{"formula": "Nb5Mn", "sg": "Cmmm", "xc": "optB88-vdW", "average DOS within approximately ±0.2 eV of the Fermi level [states/eV per atom]": 0.981}
{"formula": "Nd2Co2Al", "sg": "Immm, No. 71", "case": "under 5 GPa pressure", "xc": "r²SCAN", "average DOS within approximately ±0.2 eV of the Fermi level [states/eV per atom]": 0.876, "DOS spin polarization near EF [%]": 25.75, "largest on-site spin moment [μB]": 2.872}
{"formula": "PtB", "sg": "I4/mmm, No. 139", "case": "[110], [001] shear strain component = +3.6%", "xc": "r2SCAN-L", "average DOS within approximately ±0.2 eV of the Fermi level [states/eV per atom]": 0.103}
{"formula": "MoAgPt", "sg": "Cmmm, No. 65", "xc": "BEEF-vdW", "average DOS within approximately ±0.2 eV of the Fermi level [states/eV per atom]": 0.818}
{"formula": "CoNi5", "sg": "P4/mmm, No. 123", "case": "biaxial ε∥ = +1.5%, (001) plane", "xc": "optB86b-vdW", "average DOS within approximately ±0.2 eV of the Fermi level [states/eV per atom]": 1.426, "DOS spin polarization near EF [%]": -76.61, "largest on-site spin moment [μB]": 1.663}
{"formula": "Mo2Ag3Co3", "sg": "Amm2, No. 38", "case": "same cell size and shape as Mo2Ru3Co3", "xc": "TM", "average DOS within approximately ±0.2 eV of the Fermi level [states/eV per atom]": 1.066}
{"formula": "LaPdAl", "sg": "P-6m2, No. 187", "xc": "LDA", "average DOS within approximately ±0.2 eV of the Fermi level [states/eV per atom]": 0.870, "average Fermi velocity [10⁵ m/s]": 4.127}
{"formula": "PtPd", "sg": "Pmmn", "xc": "HSE06", "average DOS within approximately ±0.2 eV of the Fermi level [states/eV per atom]": 1.075, "average Fermi velocity [10⁵ m/s]": 4.816}
{"formula": "AgCu3", "sg": "C2/m", "xc": "SCAN", "average DOS within approximately ±0.2 eV of the Fermi level [states/eV per atom]": 0.282, "average Fermi velocity [10⁵ m/s]": 10.62}
{"formula": "RhGa2Al6", "sg": "P-62m, No. 189", "xc": "HSE12s", "average DOS within approximately ±0.2 eV of the Fermi level [states/eV per atom]": 0.211}
{"formula": "Lu5Ru4In", "sg": "P4/mmm", "xc": "r2SCAN-L", "average DOS within approximately ±0.2 eV of the Fermi level [states/eV per atom]": 0.637}
{"formula": "MnP-type ZrTe", "sg": "Pnma, No. 62", "case": "under 3 GPa pressure", "xc": "r²SCAN", "average DOS within approximately ±0.2 eV of the Fermi level [states/eV per atom]": 0.377}
{"formula": "La2Ni3MnGa4", "sg": "P-4m2, No. 115", "xc": "LDA", "average DOS within approximately ±0.2 eV of the Fermi level [states/eV per atom]": 0.822, "DOS spin polarization near EF [%]": 2.38, "largest on-site spin moment [μB]": 2.705}
{"formula": "SmCsSe2", "sg": "R-3m", "xc": "PBEsol+SOC", "average DOS within approximately ±0.2 eV of the Fermi level [states/eV per atom]": 2.051, "largest on-site spin moment [μB]": 5.162, "max. abs. orbital moment on a single atom [μB]": 1.988}
{"formula": "Ta3Cr2", "sg": "I4/mmm, No. 139", "case": "biaxial ε∥ = +1.2%, (001) plane", "xc": "PBEsol", "average DOS within approximately ±0.2 eV of the Fermi level [states/eV per atom]": 1.125, "strain energy per atom [meV/atom]": 4.601, "mean biaxial stress (tension positive) [GPa]": 4.270}
{"formula": "Sr2RhMnN", "sg": "P4/mmm, No. 123", "xc": "MS0", "average DOS within approximately ±0.2 eV of the Fermi level [states/eV per atom]": 0.560, "DOS spin polarization near EF [%]": -21.21, "largest on-site spin moment [μB]": 4.355}
{"formula": "Ni2PdAl", "sg": "P4/mmm, No. 123", "case": "same cell size and shape as PdPt2Al", "xc": "r²SCAN", "average DOS within approximately ±0.2 eV of the Fermi level [states/eV per atom]": 0.731, "average Fermi velocity [10⁵ m/s]": 2.771, "DOS spin polarization near EF [%]": -65.94, "largest on-site spin moment [μB]": 0.520}
{"formula": "Y2Co4In3", "sg": "P-3m1, No. 164", "xc": "r²SCAN", "average DOS within approximately ±0.2 eV of the Fermi level [states/eV per atom]": 0.764, "DOS spin polarization near EF [%]": -34.96, "largest on-site spin moment [μB]": 1.576}
{"formula": "orthorhombic WP", "case": "[001], [100] shear strain component = +5.4%", "xc": "SCAN+rVV10", "average DOS within approximately ±0.2 eV of the Fermi level [states/eV per atom]": 0.361}
{"formula": "Pt3AuZn4", "sg": "P4/mmm, No. 123", "xc": "PBEsol", "average DOS within approximately ±0.2 eV of the Fermi level [states/eV per atom]": 0.246}
{"formula": "Te3Se4", "sg": "C2/m, No. 12", "case": "under 6 GPa pressure", "xc": "rev-vdW-DF2", "average DOS within approximately ±0.2 eV of the Fermi level [states/eV per atom]": 0.384}
{"formula": "Au3In", "sg": "Pmmn, No. 59", "case": "[010], [100] shear strain component = +0.75%", "xc": "r²SCAN", "average DOS within approximately ±0.2 eV of the Fermi level [states/eV per atom]": 0.292, "strain energy per atom [meV/atom]": 0.121, "shear stress [GPa]": 0.258}
{"formula": "TiPdHg2", "sg": "P4/mmm, No. 123", "xc": "PBEsol", "remark": "not the ground state", "average DOS within approximately ±0.2 eV of the Fermi level [states/eV per atom]": 1.072, "DOS spin polarization near EF [%]": 27.77, "largest on-site spin moment [μB]": 0.987}
{"formula": "BaRh3Ge2", "sg": "P6/mmm, No. 191", "xc": "r²SCAN", "remark": "doubtful", "average DOS within approximately ±0.2 eV of the Fermi level [states/eV per atom]": 0.249}
{"formula": "TiCo2PtSi5", "sg": "P3m1", "xc": "PBEsol", "average DOS within approximately ±0.2 eV of the Fermi level [states/eV per atom]": 0.453}
{"formula": "Ti2ZrSe2Te4", "sg": "P3m1, No. 156", "xc": "PBEsol", "average DOS within approximately ±0.2 eV of the Fermi level [states/eV per atom]": 0.698}
{"formula": "HfZrI4Cl2", "sg": "C2, No. 5", "case": "biaxial ε∥ = +1%, (001) plane", "xc": "rev-vdW-DF2", "remark": "doubtful", "average DOS within approximately ±0.2 eV of the Fermi level [states/eV per atom]": 0.515}
{"formula": "corundum-type V2O3", "lab value": "ordered moment = 1.2 μB (for V)", "xc": "LDA", "average DOS within approximately ±0.2 eV of the Fermi level [states/eV per atom]": 0.616, "DOS spin polarization near EF [%]": -5.46, "largest on-site spin moment [μB]": 0.823}
{"formula": "TiPtNi2Si4", "sg": "Pm, No. 6", "xc": "WC", "average DOS within approximately ±0.2 eV of the Fermi level [states/eV per atom]": 0.580}
{"formula": "BaAgAl2", "sg": "R-3m, No. 166", "xc": "r²SCAN", "average DOS within approximately ±0.2 eV of the Fermi level [states/eV per atom]": 0.739, "average Fermi velocity [10⁵ m/s]": 4.377}
{"formula": "TiPd2Co", "sg": "P4/mmm, No. 123", "xc": "MS2", "average DOS within approximately ±0.2 eV of the Fermi level [states/eV per atom]": 0.365, "average Fermi velocity [10⁵ m/s]": 3.045, "DOS spin polarization near EF [%]": -85.08, "largest on-site spin moment [μB]": 1.447}
{"formula": "B19 TiAu martensite", "case": "under 10 GPa pressure", "lab value": "TiAu (Pmma): ordered moment = 0.15 μB (for Ti, at 2 K, by neutron diffraction, on a polycrystal)", "xc": "r²SCAN", "average DOS within approximately ±0.2 eV of the Fermi level [states/eV per atom]": 0.599, "average Fermi velocity [10⁵ m/s]": 4.100, "DOS spin polarization near EF [%]": 34.84, "largest on-site spin moment [μB]": 0.853}